First-principles data

delafossite CoPdO2 (R-3m) / r²SCAN / bulk modulus 231 GPa [lab value: bulk modulus 224 GPa (3-layer polytype, powder, high-pressure XRD to 10 GPa)]
Ni2W (Immm) / SevenNet-0 (machine-learned potential) / bulk modulus 280 GPa